Computed values

Sc3AsS3 in P41, (110) surface; r2SCAN; ionization energy 5.15 eV
Cs7AsTe2 in Cm, (010) surface; HSE06, as a correction to r²SCAN+rVV10 (remark: the crystal distorts in a learned potential); IP (HSE06, most stable facet) 2.00 eV; electron affinity χ calculated with HSE06 1.03 eV
RbMgAs in P4/nmm, No. 129; r2SCAN; total magnetic moment per atom 0.00 μB per atom
Be₂TiN₂ in P6₃/mmc, No. 194; r2SCAN; theoretical density 4.12 g cm⁻³; energy above the convex hull of competing phases 91 meV per atom; cohesive energy per atom 5.67 eV atom⁻¹
NiPdP₄ in P2₁/c, No. 14; r²SCAN+rVV10; heat of formation -0.43 eV atom⁻¹
Ba₄Sc₂Zr₂O₁₁ in P4/mmm, No. 123; r2SCAN; total magnetic moment per atom 0.00 μB per atom
PaCr4C4 in I4/m, neutral C vacancy; r2SCAN; total magnetic moment difference (cell with one vacancy minus perfect cell) 0.47 μ_B
AgSbO3 in C2/m; r2SCAN; calculated smallest direct gap 0.56 eV [measured: AgSbO3 (Fd-3m): band gap 2.3 eV (powder, spectroscopic ellipsometry)]
Li4CdGe2Te2Se5 in Cc; derived from HSE06, and from the study of doping limits (r²SCAN+rVV10, against HSE06's band edges); energy span from the hole-doping limit to the electron-doping limit 0.54 eV
Co₂Ni₂Cu in P3̄m1, No. 164; r2SCAN; elastic shear modulus 95 GPa; elastic modulus (E) 248 GPa
La₂BiTaO₇ in C222₁, No. 20; PBEsol; total magnetic moment per atom 0.00 μB per atom
BaY₂Hf₄Te₁₂ in C2/m, No. 12; r2SCAN; elastic shear modulus 15 GPa; elastic modulus (E) 35 GPa
CaSnF₆(011̄2) in R3̄, No. 148, against: CdTe; HSE06, as a correction to r²SCAN; HSE06 ionization potential 11.83 eV; electron affinity χ calculated with HSE06 3.69 eV
KDySe₂ in R3̄m, No. 166, As at the Se position (As_Se); r²SCAN, against HSE06's band edges (remark: 4f levels left out); acceptor transition level of the dopant relative to the valence-band maximum 1.14 eV
HfTi₄N₄ in I4/m, No. 87, single copper impurity atom; r2SCAN; enthalpy of dissolution per Cu atom 2.27 eV; copper solution energy E_sol at saturation 2.35 eV; relaxation volume of the Cu solute -3.7 Å3; solution enthalpy difference (at saturation minus from the element) 0.09 eV
Ti₅Mo₂Zn₂C₆ in P3̄m1, No. 164; r2SCAN; cell volume per atom 11.3 Å^3/atom
La₂Ni₃(0001) in R3̄m, No. 166; r2SCAN; work function 2.63 eV
Zr6MnBi2 in P-62m, face: (0 0 1); r²SCAN, with faces that a learned potential relaxed and DFT didn't; formation energy of a 5 nm nanoparticle from MLIP-relaxed slabs (no DFT relaxation) -0.066 eV atom⁻¹
La2YTa3O12 in C2/c; r2SCAN; heat of formation -3.52 eV atom⁻¹
MoB₂O₆ in Pmn2₁, No. 31; r2SCAN; elastic shear modulus 23 GPa; elastic modulus (E) 51 GPa
PdIn₂ in Im3̄m, No. 229; r2SCAN; heat of formation -0.43 eV atom⁻¹
KLa₃In₂Te₃ in P3m1, No. 156; r²SCAN+rVV10; elastic shear modulus 24 GPa; elastic modulus (E) 61 GPa
Hf₄AsN₄Te in Pmmm, No. 47; r2SCAN; total magnetic moment per atom 0.00 μB per atom
Na₂Li₂Ru₇Ga₂Al₆ in P4/nmm, No. 129; HSE06; calculated band gap Eg 0.00 eV